Calculated properties

We ran r²SCAN+U on Sr2CrRuO6 [P4/mmm] and found that its maximum local moment m_max is 2.23 Bohr magnetons, its magnetisation μ_0M is 0.00 T and its magnetic energy difference ΔE = E_other − E_FM (lowest-energy other order) is -248 meV per magnetic atom.

We ran r²SCAN+U on CaMn6SiO12 [I41/acd] (remark: the magnetic order is undecided) and found that its maximum local moment m_max is 3.43 Bohr magnetons and its magnetisation μ_0M is 1.31 T.

We ran PBE on Pu3Ru2Hg [P4/mmm] and found that its maximum local moment m_max is 5.44 Bohr magnetons, its magnetisation μ_0M is 0.79 T, its unsigned degree of spin polarisation at E_F is 60 % and its magnetic energy difference ΔE = E_other − E_FM (lowest-energy other order) is -8 meV per magnetic atom.

When TiCuAl [Cmcm] is calculated with PBE, the maximum local moment m_max is 0.79 Bohr magnetons, the magnetisation μ_0M is 0.29 T, the unsigned degree of spin polarisation at E_F is 18 % and the magnetic energy difference ΔE = E_other − E_FM (lowest-energy other order) is 13 meV per magnetic atom.

We ran r²SCAN+rVV10 on Hg3VS2F6 [C2/m] (remark: the magnetic order is undecided) and found that its maximum local moment m_max is 0.77 Bohr magnetons, its magnetisation μ_0M is 0.05 T and its magnetic energy difference ΔE = E_other − E_FM (lowest-energy other order) is 0.0 meV per magnetic atom.

We ran PBE on LaMnO4 [I4_1/amd] and found that its maximum local moment m_max is 1.34 Bohr magnetons, its magnetisation μ_0M is 0.00 T and its magnetic energy difference ΔE = E_other − E_FM (lowest-energy other order) is -11.5 meV per magnetic atom.

When MgVO2 [R-3m] is calculated with HSE06, the maximum local moment m_max is 2.17 Bohr magnetons, the magnetisation μ_0M is 0.00 T and the magnetic energy difference ΔE = E_other − E_FM (lowest-energy other order) is -271 meV per magnetic atom.

When Ba3MnN3 [P63/m] is calculated with r²SCAN, the maximum local moment m_max is 0.96 Bohr magnetons, the magnetisation μ_0M is 0.00 T, the unsigned degree of spin polarisation at E_F is 0.0 % and the magnetic energy difference ΔE = E_other − E_FM (lowest-energy other order) is -9 meV per magnetic atom.

We ran r²SCAN on SrUTi2O6 [C2] and found that its maximum local moment m_max is 2.38 Bohr magnetons, its magnetisation μ_0M is 0.21 T, its unsigned degree of spin polarisation at E_F is 48 % and its magnetic energy difference ΔE = E_other − E_FM (lowest-energy other order) is 24 meV per magnetic atom.

When Be4UN4 [I4/m] is calculated with r²SCAN, the maximum local moment m_max is 1.60 Bohr magnetons, the magnetisation μ_0M is 0.00 T and the magnetic energy difference ΔE = E_other − E_FM (lowest-energy other order) is -12 meV per magnetic atom.

We ran r²SCAN on YNi3Mn4O12 [Im-3] and found that its maximum local moment m_max is 2.71 Bohr magnetons, its magnetisation μ_0M is 0.43 T, its unsigned degree of spin polarisation at E_F is 100 % and its magnetic energy difference ΔE = E_other − E_FM (lowest-energy other order) is -54 meV per magnetic atom.

We ran PBE on LiFeF4 [C2] and found that its maximum local moment m_max is 3.82 Bohr magnetons, its magnetisation μ_0M is 0.30 T and its magnetic energy difference ΔE = E_other − E_FM (lowest-energy other order) is -106 meV per magnetic atom.

When UVSe3 [Pnma] is calculated with r²SCAN, the maximum local moment m_max is 2.26 Bohr magnetons, the magnetisation μ_0M is 0.52 T and the magnetic energy difference ΔE = E_other − E_FM (lowest-energy other order) is 25 meV per magnetic atom.

We ran r²SCAN+U on ZnFe3O6 [R-3] and found that its maximum local moment m_max is 3.89 Bohr magnetons, its magnetisation μ_0M is 0.46 T, its unsigned degree of spin polarisation at E_F is 100 % and its magnetic energy difference ΔE = E_other − E_FM (lowest-energy other order) is -135 meV per magnetic atom.

When inverse spinel CoFe2O4 [P4_122] is calculated with r²SCAN+U, the maximum local moment m_max is 3.94 Bohr magnetons, the magnetisation μ_0M is 0.47 T and the magnetic energy difference ΔE = E_other − E_FM (lowest-energy other order) is -207 meV per magnetic atom. Experimentally, CoFe2O4 (spinel, Fd-3m) has a saturation magnetisation of 0.53 T (saturation).

When α-BiFeO3 is calculated with r²SCAN+U, the maximum local moment m_max is 3.90 Bohr magnetons, the magnetisation μ_0M is 0.00 T and the magnetic energy difference ΔE = E_other − E_FM (lowest-energy other order) is -210 meV per magnetic atom. In experiments on it, the ordered moment is 3.9 μB (for Fe, give or take 0.2, including the spin that spreads onto neighbouring oxygen, at 5 K, by inelastic neutron scattering, on a single crystal). In experiments on BiFeO3 (R3c), the saturation magnetisation is 0.03213 T (298 K, weak ferromagnetism of thin film, fields up to 10 kOe, VSM).

When NiCoS4 [P2_1/c] is calculated with r²SCAN, the maximum local moment m_max is 1.32 Bohr magnetons and the unsigned degree of spin polarisation at E_F is 100 %.

We ran r²SCAN+U+rVV10 on Sr2CoO3Cl [P2_1/m] and found that its maximum local moment m_max is 2.78 Bohr magnetons, its magnetisation μ_0M is 0.00 T and its magnetic energy difference ΔE = E_other − E_FM (lowest-energy other order) is -215 meV per magnetic atom. When Sr2CoO3Cl (P4/nmm) is measured, the ordered moment is 2.82 μB (for Co, at 3 K, by neutron diffraction, on a powder).

We ran r²SCAN on Fe3ZnC [R-3m] and found that its maximum local moment m_max is 2.42 Bohr magnetons, its magnetisation μ_0M is 0.00 T, its unsigned degree of spin polarisation at E_F is 0.0 % and its magnetic energy difference ΔE = E_other − E_FM (lowest-energy other order) is -96 meV per magnetic atom.

We ran r²SCAN on MnSe [Pa-3] and found that its maximum local moment m_max is 4.24 Bohr magnetons, its magnetisation μ_0M is 0.00 T and its magnetic energy difference ΔE = E_other − E_FM (lowest-energy other order) is -129 meV per magnetic atom.

We ran r²SCAN+U on TlFeI3 [Pnma] and found that its maximum local moment m_max is 3.63 Bohr magnetons, its magnetisation μ_0M is 0.00 T and its magnetic energy difference ΔE = E_other − E_FM (lowest-energy other order) is -2 meV per magnetic atom.

When U2PS [R-3m] is calculated with r²SCAN, the maximum local moment m_max is 2.28 Bohr magnetons, the magnetisation μ_0M is 0.69 T, the unsigned degree of spin polarisation at E_F is 8 % and the magnetic energy difference ΔE = E_other − E_FM (lowest-energy other order) is 34 meV per magnetic atom.

When KNaIrO4 [C2/c] is calculated with r²SCAN+rVV10, the maximum local moment m_max is 1.03 Bohr magnetons and the magnetisation μ_0M is 0.34 T.

We ran r²SCAN on CoRuF8 [C2/m] and found that its maximum local moment m_max is 1.68 Bohr magnetons and its magnetisation μ_0M is 0.46 T.